Calculated properties

HfZrMo2N4 in P2/m by DFT-r2SCAN => density of states within about 0.2 eV of the Fermi level 0.303 states/eV per atom
Ag3Sc2 in I4/mmm by SevenNet-0 (machine-learned potential) => energy of formation -0.31 eV/atom
6H-silicon carbide, +2.4% equibiaxial strain in (0001) by DFT-PBEsol => energy relative to the unstrained cell 20.90 meV/atom, mean in-plane stress, positive in tension 12.93 GPa
Ga3GdO6 in R3, -1.2% [0001] uniaxial strain by PET-OMat-S (machine-learned potential) => volume 11.1 Å³/atom
GaZn2Ru in P63/mmc by PET-OMat-S (machine-learned potential) => volume 15.7 Å³/atom
Ga2Au2SeS3 in Cm by WC (remark: doubtful: it includes the strain energy of another functional's geometry) => energy of formation -0.35 eV/atom
K2InF5 in P4/mmm by PET-MAD-S 1.6 (machine-learned potential) => lowest optical phonon at the zone centre (negative if imaginary) -67.81 cm⁻¹
NbGe2 in P6222 by PBEsol+SOC (remark: doubtful: the average over energy may be far from the value at the Fermi level itself, and can even change the other way) => density of states within about 0.2 eV of the Fermi level 0.414 states/eV per atom
AlTiGe in P-62m by DFT (LDA) => net moment 0.00 μB/atom
AuAgTa2Zr2 in P4mm by rVV10 (remark: doubtful: it includes the strain energy of another functional's geometry) => energy of mixing from ZrTaAg and ZrTaAu in the P4/nmm structure -3.342 meV/atom
rock-salt strontium oxide by WC => volume 16.8 Å³/atom; vs expt.: volume 17.19 Å³/atom (298 K, diffraction)
SnCuLa3Se7 in P63 by DFT-PBEsol => volume 25.4 Å³/atom
Cu3NaO2 in P2 by DFT-HSE06 => energy of formation -0.71 eV/atom
AgPtBa6 in Amm2 by DFT-r2SCAN (remark: without LO-TO splitting) => top optical phonon 94 cm-1
Cd5STe4 in R3m, -0.8% [1-100] uniaxial strain by DFT-PBEsol => volume 32.1 Å³/atom
IrRh in P4/mmm by optB86b-vdW => density of states within about 0.2 eV of the Fermi level 1.141 states/eV per atom, mean Fermi velocity 5.805 10⁵ m/s, Drude plasma energy (mean over directions) 9.684 eV, Drude plasma energy (in the basal plane) 9.770 eV, Drude plasma energy (along c) 9.510 eV, resistivity times mean free path, ρλ (mean over directions) 3.696 10⁻¹⁶ Ω m²